| Formula | Space group | Case | Theory | Remark | Result | experiment |
|---|---|---|---|---|---|---|
| orthorhombic MgGeN2 | Pna21 | Cd substituting for Mg, 25% Cd | HSE06 hybrid DFT | - | theoretical widest gap near the Fermi level 3.389 eV; theoretical gap between filled and empty levels 3.389 eV | MgGeN2 (Pna21): band gap 4.28 eV (film, optical transmittance) |
| Co1 K3 N6 O12 | Fm-3, cubic | - | HSE06 hybrid DFT | - | theoretical widest gap near the Fermi level 4.585 eV; theoretical gap between filled and empty levels 4.585 eV | - |
| Nb1 O5 V1 | Pnma, orthorhombic | Hf-for-Nb substitution, 1 out of 4 | r²SCAN+rVV10 | doubtful: the moment doesn't fit the electron count, so bands are partly filled on this k-mesh | theoretical widest gap near the Fermi level 2.135 eV; theoretical gap between filled and empty levels 0.000 eV | - |
| Ga3 In5 Se7 Te1 | Pm, monoclinic | neutral Se vacancy (site 3 of 7), 32-atom host supercell | RS-DDH | - | theoretical widest gap near the Fermi level 1.106 eV; theoretical gap between filled and empty levels 1.106 eV | - |
| B1 Cs1 F4 | Pnma, orthorhombic | - | B3PW91 | - | theoretical widest gap near the Fermi level 10.49 eV; theoretical gap between filled and empty levels 10.49 eV | - |
| O3 Sn2 Zn1 | Pmmn, orthorhombic | - | GW (G₀W₀@r²SCAN) | - | theoretical widest gap near the Fermi level 1.643 eV; theoretical gap between filled and empty levels 1.643 eV | - |
| Ag1 H1 S1 | C2/m, monoclinic | Se-for-S substitution, 1 out of 16 | HSE06 hybrid DFT | - | theoretical widest gap near the Fermi level 1.609 eV; theoretical gap between filled and empty levels 1.609 eV | - |
| KNb3O8 | P21/m | Zr substituting for Nb (4-fold site), 1 in 12 | HSE06 hybrid DFT | - | theoretical widest gap near the Fermi level 3.270 eV; theoretical gap between filled and empty levels 0.458 eV; net spin moment of the cell 1 μB; largest spin moment on one atom 0.361 μB | KNb3O8 (Cmcm): optical gap 3.7 eV (at an unstated temperature, on a powder) |
| Ag3 F1 O4 S1 | P-43m, cubic | - | r2SCAN meta-GGA | - | theoretical widest gap near the Fermi level 1.222 eV; theoretical gap between filled and empty levels 1.222 eV | - |
| Ag2 Ge1 Te4 Zn1 | I-4, tetragonal | Ga-for-Ge substitution, 1 out of 4 | HSE06 hybrid DFT | doubtful | theoretical widest gap near the Fermi level 0.881 eV | - |
| delafossite CuGaO2 | R-3m | Zr substituting for Cu, 14.3% Zr | GGA-PBEsol | - | theoretical widest gap near the Fermi level 0.683 eV; theoretical gap between filled and empty levels 0.000 eV | undoped CuGaO2 (R-3m): band gap 2.55 eV (powder, optical absorption) |
| NaZn7O8 | Fmm2 | close pair | r²SCAN+D3(BJ)-ATM | - | theoretical widest gap near the Fermi level 1.630 eV; theoretical gap between filled and empty levels 0.000 eV | - |
| BaSiO3 | P212121 | Lu substituting for Ba, 25% Lu | HSE06 hybrid DFT | - | theoretical widest gap near the Fermi level 4.487 eV; theoretical gap between filled and empty levels 0.000 eV | - |
| CsRbTe | F-43m | neutral Te vacancy, 24-atom cell | DFT-LDA | - | theoretical widest gap near the Fermi level 1.280 eV; theoretical gap between filled and empty levels 0.376 eV | - |
| Cd1 Mg3 O8 Sn2 | C2/m, monoclinic | - | HLE17 | - | theoretical widest gap near the Fermi level 2.443 eV; theoretical gap between filled and empty levels 2.443 eV | - |
| Ge1 S1 | - | neutral S vacancy in a sheet, 32-atom host supercell | HSE06 hybrid DFT | - | theoretical widest gap near the Fermi level 1.825 eV; theoretical gap between filled and empty levels 1.825 eV | - |